DFT results

Measurements on GaSe (P-6m2) find an ionisation energy of 5.4 eV (ultraviolet photoemission in ultrahigh vacuum). With HSE06@PBE, we obtain for a two-dimensional crystal of 3R-GaSe (1L nanosheet) an ionization potential (IP) of 6.2 eV.
Calculations on Cd_Al (site 3 of 4) in W3Al5 [Pmmm, #47] (Cd doping level: 20%) with revTPSS yield a density of states within about 0.4 eV of the Fermi energy of 0.614 states/eV per atom.
Calculations on Bi6Te5Se [P3m1, #156] with PBE+D3(BJ) yield a unit-cell edge length a of 4.387 angstrom and a unit-cell edge length c of 23.64 angstrom.
Calculations on a (11-20)-oriented surface of GaAlN2 [P3m1, #156] (film 9.4 angstroms in thickness) with RPBE yield an EA of 3.2 eV.
With GGA-PBEsol, we obtain for Mg_i^{0} in MgZnGe2O6 [R3, #146] (calculated in a cell of 40 atoms) a maximum atomic displacement in the host lattice of 0.468 angstrom.
Calculations on a (110)-oriented surface of chalcopyrite AgGaSe2 [I-42d, #122] (film 6.4 angstroms in thickness) with PET-MAD-S 1.6 (machine-learned potential) yield a surface energy of 0.4 J/m^2.
Calculations on a (100)-oriented surface of Si3C2Ge [Imm2, #44] (film 7.8 angstroms in thickness) with GGA-PBEsol yield a surface energy of 1.6 J/m^2.
Calculations on a (010)-oriented surface of TaVO5 [P21/m, #11] (film 9.3 angstroms in thickness) with MS2 yield an ionization potential (IP) of 6.5 eV.